formula	symmetry	system	theory	remark	result	measured
Sr2Zn3CdGe2Si2	C2	-	r²SCAN	-	density 5.550 g/cm³; mean distance to the nearest neighbour 2.672 Å; lattice constant a 6.248 Å; lattice constant b 10.48 Å; lattice constant c 6.261 Å; β of the conventional cell 90.18 °	-
Ru₆GeSi₂	P6̄2m, No. 189	-	GGA-PBEsol	-	density 10.03 g/cm³; mean distance to the nearest neighbour 2.373 Å; lattice constant a 6.064 Å; lattice constant c 3.822 Å; mean distance from the Ru site to its first shell of neighbours 2.648 Å	-
MgSr₂Ba	Fm3̄m, No. 225	-	r²SCAN	-	density 3.119 g/cm³; mean distance to the nearest neighbour 3.876 Å; lattice constant a 8.952 Å; mean distance from the Sr site to its 8 nearest neighbours 3.876 Å	-
BaCd3O4	Cmmm	-	r²SCAN	-	density 6.243 g/cm³; mean distance to the nearest neighbour 2.286 Å; lattice constant a 6.220 Å; lattice constant b 12.44 Å; lattice constant c 3.703 Å; mean distance from Cd to its 4 nearest neighbours 2.212 Å	-
La₃SbBiAs	C2/c, No. 15	-	r²SCAN	-	density 6.700 g/cm³; mean distance to the nearest neighbour 3.179 Å; lattice constant a 7.955 Å; lattice constant b 13.74 Å; lattice constant c 7.904 Å; β of the conventional cell 109.3 °	-
Pb₃GeO₄	I4mm, No. 107	-	HSE06	-	density 7.913 g/cm³; mean distance to the nearest neighbour 2.147 Å; lattice constant a 5.451 Å; lattice constant c 10.71 Å; mean distance from the Ge site to its 4 nearest neighbours 2.045 Å	-
BaNa₄P₂	R3̄m, No. 166	-	HSE06	-	density 2.735 g/cm³; mean distance to the nearest neighbour 2.952 Å; lattice constant a 4.881 Å; lattice constant c 25.72 Å; mean distance from the Ba site to its 14 nearest neighbours 3.544 Å	-
Zn₄SSeTe₂	R3m, No. 160	-	r²SCAN	-	density 5.258 g/cm³; mean distance to the nearest neighbour 2.472 Å; lattice constant a 4.126 Å; lattice constant c 40.34 Å; mean distance from the Zn site to its 4 nearest neighbours 2.528 Å	-
SiBiS₃	P3̄1m, No. 162	-	HSE06+D3	-	density 4.431 g/cm³; mean distance to the nearest neighbour 2.278 Å; lattice constant a 6.514 Å; lattice constant c 6.797 Å; mean distance from the S site to its first shell of neighbours 2.135 Å	-
HfWS₃Se	P3m1, No. 156	-	r2SCAN+rVV10	-	density 7.178 g/cm³; mean distance to the nearest neighbour 2.497 Å; lattice constant a 3.474 Å; lattice constant c 11.90 Å; mean distance from the W site to its 6 nearest neighbours 2.506 Å	-
HgCu₂GeTeSSe₂	P1, No. 1	-	GGA-PBEsol	-	density 6.449 g/cm³; mean distance to the nearest neighbour 2.376 Å; lattice constant a 5.767 Å; lattice constant b 5.777 Å; lattice constant c 6.848 Å; mean distance from the Cu site to its 4 nearest neighbours 2.399 Å	-
ZnZr₂Cd₂	I4/mmm, No. 139	-	r²SCAN	-	density 7.854 g/cm³; mean distance to the nearest neighbour 2.945 Å; lattice constant a 3.137 Å; lattice constant c 20.30 Å; mean distance from the Cd site to its 12 nearest neighbours 3.095 Å	-
cubic Rb2SiF6	Fm-3m	-	HSE06	-	density 3.349 g/cm³; mean distance to the nearest neighbour 1.999 Å; lattice constant a 8.530 Å; mean distance from the Rb site to its 12 nearest neighbours 3.047 Å	density = 3.332 g/cm³, a = 8.44 Å (powder, Debye-Scherrer X-ray diffraction)
MoTaNb₂	Fm3̄m, No. 225	-	r²SCAN	-	density 11.10 g/cm³; mean distance to the nearest neighbour 2.822 Å; lattice constant a 6.517 Å; mean distance from the Ta site to its 8 nearest neighbours 2.822 Å	-
MgCdZn2TeS3	Cm	-	r²SCAN	-	density 4.266 g/cm³; mean distance to the nearest neighbour 2.415 Å; lattice constant a 13.38 Å; lattice constant b 4.083 Å; lattice constant c 7.092 Å; β of the conventional cell 99.21 °	-
ZnPb₄S₃Se₂	I4mm, No. 107	-	HSE06	-	density 7.209 g/cm³; mean distance to the nearest neighbour 2.653 Å; lattice constant a 4.222 Å; lattice constant c 29.67 Å; mean distance from the Zn site to its 6 nearest neighbours 2.805 Å	-
CuPd₂Mg	P4/mmm, No. 123	-	r²SCAN	-	density 8.791 g/cm³; mean distance to the nearest neighbour 2.643 Å; lattice constant a 4.277 Å; lattice constant c 3.105 Å; mean distance from the Mg site to its 12 nearest neighbours 2.770 Å	-
Sr3BiBr3	Pm-3m	-	r²SCAN	-	density 4.347 g/cm³; mean distance to the nearest neighbour 3.239 Å; lattice constant a 6.478 Å; mean distance from the Bi site to its 6 nearest neighbours 3.239 Å	-
WGaBiO₆	P312, No. 149	-	r²SCAN	-	density 8.126 g/cm³; mean distance to the nearest neighbour 1.979 Å; lattice constant a 5.157 Å; lattice constant c 4.956 Å; mean distance from the W site to its 6 nearest neighbours 1.922 Å	-
InGa₄	C2/m, No. 12	-	GGA-PBEsol	-	density 6.333 g/cm³; mean distance to the nearest neighbour 2.648 Å; lattice constant a 7.951 Å; lattice constant b 4.177 Å; lattice constant c 6.379 Å; β of the conventional cell 103.0 °	-
ZrTa₅CN₂	P3m1, No. 156	-	r²SCAN	-	density 13.74 g/cm³; mean distance to the nearest neighbour 2.191 Å; lattice constant a 3.121 Å; lattice constant c 14.85 Å; mean distance from the Zr site to its 3 nearest neighbours 2.269 Å	-
W₄V	R3̄m, No. 166	-	r²SCAN	-	density 16.99 g/cm³; mean distance to the nearest neighbour 2.698 Å; lattice constant a 4.432 Å; lattice constant c 13.55 Å; mean distance from the W site to its 8 nearest neighbours 2.713 Å	-
FeTi₂B₆	R3̄m, No. 166	-	r²SCAN	-	density 4.724 g/cm³; mean distance to the nearest neighbour 1.943 Å; lattice constant a 5.215 Å; lattice constant c 9.689 Å; mean distance from the Fe site to its 12 nearest neighbours 2.372 Å	-
ScYP₂	R3̄m, No. 166	-	r²SCAN	-	density 3.898 g/cm³; mean distance to the nearest neighbour 2.726 Å; lattice constant a 3.896 Å; lattice constant c 19.04 Å; mean distance from the P site to its 6 nearest neighbours 2.754 Å	-
MnCaF₆	R3̄, No. 148	+1.5% biaxial strain in the (0001) plane	HSE06	-	density 2.708 g/cm³; mean distance to the nearest neighbour 1.857 Å; shortest distance from F to its first shell of neighbours 1.799 Å; longest distance from F to its first shell of neighbours 1.799 Å	unstrained MnCaF6 (LiSbF6 type, R-3): density = 3.07 g/cm³ (powder, X-ray density)
BeCsAs	P6̄m2, No. 187	-	r²SCAN	-	density 4.534 g/cm³; mean distance to the nearest neighbour 2.757 Å; lattice constant a 3.919 Å; lattice constant c 5.969 Å; mean distance from the Cs site to its 12 nearest neighbours 3.745 Å	-
BaCa3Pd	Pm-3m	-	r²SCAN	-	density 3.095 g/cm³; mean distance to the nearest neighbour 3.141 Å; lattice constant a 5.802 Å; mean distance from the Ca site to its 2 nearest neighbours 2.901 Å	-
LiLaO₂	P6₃/mmc, No. 194	-	r²SCAN	-	density 4.132 g/cm³; mean distance to the nearest neighbour 1.947 Å; lattice constant a 3.767 Å; lattice constant c 11.63 Å; mean distance from the Li site to its 2 nearest neighbours 1.779 Å	-
Ga₅In₂N₇	R3m, No. 160	-	r²SCAN	-	density 6.399 g/cm³; mean distance to the nearest neighbour 1.974 Å; lattice constant a 3.275 Å; lattice constant c 56.68 Å; mean distance from the N site to its 4 nearest neighbours 2.014 Å	-
RhZn₆Ti	Fm3̄m, No. 225	-	r²SCAN	-	density 8.021 g/cm³; mean distance to the nearest neighbour 2.709 Å; lattice constant a 7.661 Å; mean distance from the Zn site to its 12 nearest neighbours 2.709 Å	-
SiS₂	P4₂/nmc, No. 137	-	r2SCAN+D3(BJ)	-	density 2.465 g/cm³; mean distance to the nearest neighbour 2.145 Å; lattice constant a 3.355 Å; lattice constant c 11.04 Å; mean distance from the Si site to its 4 nearest neighbours 2.145 Å	SiS2 (orthorhombic, Ibam): density = 2.04 g/cm³
VNbCl₆	I4/mmm, No. 139	-	GGA-PBEsol	not the ground state	density 2.737 g/cm³; mean distance to the nearest neighbour 2.373 Å; lattice constant a 6.741 Å; lattice constant c 9.522 Å; mean distance from the Cl site to its 2 nearest neighbours 2.382 Å	-